Within GW (G0W0@r²SCAN), rubidium guanidinate [Pnma] is found to have a calculated E_gap of 6.62 eV.
BaSbAs [Amm2] was studied in HSE06 hybrid DFT, where its calculated E_gap equals 0.00 eV.
Li4Cu3FeO8 [R-3m] was studied in HSE06 hybrid DFT, where its calculated E_gap equals 2.08 eV.
Cs3KSb2O5 [Cm] was studied in HSE06 hybrid DFT, where its calculated E_gap equals 3.50 eV.
Within HSE06 hybrid DFT, low-temperature clinopyroxene LiCrSi2O6 is found to have a calculated E_gap of 5.31 eV.
Within HSE06 hybrid DFT, Na2CdSnO4 [P2/m] is found to have a calculated E_gap of 2.81 eV.
Ca3GaN3 [P6_3/m] was studied in GW (G0W0@r²SCAN), where its calculated E_gap equals 1.91 eV.
Within HSE06 hybrid DFT, barium iodate [C2/c] is found to have a calculated E_gap of 5.03 eV.
Within r2SCAN meta-GGA, ScFe2Pd8 [C2/m] is found to have a calculated E_gap of 0.00 eV.
As measured, Na2SnO3 (C2/c) has a band gap of 4.2 eV (powder, diffuse reflectance at room temperature). Within GW (G0W0@r²SCAN), sodium metastannate [C2/c] is found to have a calculated E_gap of 5.28 eV.
Within HSE06 hybrid DFT, Li2MnGeBr6 [R3] is found to have a calculated E_gap of 3.81 eV.
TiSe [P21/m] was studied in r²SCAN+rVV10, where its calculated E_gap equals 0.00 eV.
Within HSE06 hybrid DFT, Sr2Ca2Co3FeO12 [Pm] is found to have a calculated E_gap of 0.00 eV.
RbMg4As2P [P4/mmm] was studied in HSE06 hybrid DFT, where its calculated E_gap equals 1.84 eV.
Within r2SCAN meta-GGA, Sc2Hf2Zr3 [C2/m] is found to have a calculated E_gap of 0.00 eV.
Within HSE06 hybrid DFT, Li4BeBr6 [Cc] is found to have a calculated E_gap of 6.05 eV.